Simulation summary

Nb2MoWO10 (P-4m2) / DFT-PBEsol / volume per atom 14.0 A^3/atom
MgNb2O6 (P-31m) / DFT (r2SCAN) / volume per atom 11.6 A^3/atom [measured: MgNb2O6 (Pbcn): volume = 11.31 Å³/atom (diffraction)]
rhombohedral Ba2SrIn3Ge3H3 (R3), keeping the Ba2SrIn3Sn3H3 lattice / hybrid DFT (HSE06) / calculated energy band gap 0.38 eV
cubic NbO2 (niobium oxide) (Fm-3m) / MACE-MPA-0 (machine-learned potential) / Debye temperature (elastic) 472.3 K [measured: NbO2 (I41/a): Debye temperature = 597 K (from elastic constants, from low-temperature ultrasonic elastic constants)]
hexagonal UFeAl intermetallic (P-62m) / mBEEF (remark: doubtful) / net magnetization 0.29 Bohr magnetons per atom
tetragonal Cs2SI2Br4 (I4/mmm) / PBEsol+D3(BJ) / average electron effective mass 0.37 m0
Mn2CoAl (F-43m), +0.75% biaxial strain in the (110) plane / DFT-PBEsol (remark: doubtful) / maximum site-projected spin moment 2.459 μB / strain energy 1.516 meV/atom / average in-plane stress (σ_xx + σ_yy)/2 (tensile > 0) 2.952 GPa
orthorhombic AlSn2NbO6 (aluminum tin niobium oxide) (Amm2) / mBJ (remark: doubtful) / average electron effective mass 0.85 m0
monoclinic Ba2TlNbO6 (barium thallium niobium oxide) (C2/m) / hybrid DFT (HSE06) / minimum distance from Tl to any other atom 2.237 Å
triclinic Ba2BiNbO6 (barium bismuth niobium oxide) (P-1) / SevenNet-0 (machine-learned potential) (remark: without LO-TO splitting) / maximum zone-center phonon frequency (no LO-TO splitting) 721 cm⁻¹
orthorhombic CsRb3P2Br10 (Pmm2), at a pressure of 0.5 GPa / optB88-vdW / hole effective mass m_h* harmonically averaged over directions 1.806 m0
BaSrAl4S8 (C222), +1% biaxial strain in the (100) plane / DFT-PBEsol / strain energy 1.126 meV/atom / average in-plane stress (σ_xx + σ_yy)/2 (tensile > 0) 0.725 GPa
TiPtSn (P63/mmc), on the lattice of TiPtAl / DFT (LDA) / electronic density of states near the Fermi level (within about 0.2 eV) 0.670 states/eV per atom
rhombohedral CdZn6Se7 (cadmium zinc selenide) (R3m) / DFT-PBEsol / lowest optical phonon frequency at Γ (imaginary shown as negative) 25.35 cm⁻¹
BeAs2 (C2/c), +0.8% biaxial strain in the (001) plane / TPSSh / calculated minimum direct band gap 0.964 eV
monoclinic BaVAs2O8 (C2/m), +0.5% equibiaxial strain in (001) / hybrid DFT (HSE06) / net magnetization 0.08 Bohr magnetons per atom
rhombohedral Al4NAs2Sb (R3m) / MS-PBEl (remark: doubtful: differences from other cells or methods may come from unequal k-meshes, smearings or other settings) / electronic density of states near the Fermi level (within about 0.2 eV) 0.093 states/eV per atom
monoclinic Au2InBi2 intermetallic (P21/m), -1.6% equibiaxial strain in (100) / SevenNet-0 (machine-learned potential) (remark: doubtful: it relaxed to a cell whose proportions differ from the given one's by over 8%) / strain energy 1.556 meV/atom / average in-plane stress (σ_xx + σ_yy)/2 (tensile > 0) -0.573 GPa
rhombohedral ZrTeHI (R3m) / DFT (LDA) / average electron effective mass 0.51 m0
hexagonal RbBeAs (rubidium beryllium arsenide) (P63/mmc) / r2SCAN+D4 / volume per atom 24.3 A^3/atom
triclinic TlIBr6 (P-1), keeping the KIBr6 lattice / hybrid DFT (HSE06) / calculated energy band gap 2.53 eV
CsMgBiBr6 (P-31c) / PBEsol+D3(BJ) (remark: doubtful: it includes the strain energy of another functional's geometry) / formation energy per atom -1.65 eV/atom
triclinic RbSeO4F (P-1), keeping the RbSO4F lattice / hybrid DFT (HSE06) / calculated minimum direct band gap 5.219 eV
orthorhombic GaBiS4 (gallium bismuth sulfide) (Cmmm) / DFT-PBEsol / electronic density of states near the Fermi level (within about 0.2 eV) 0.635 states/eV per atom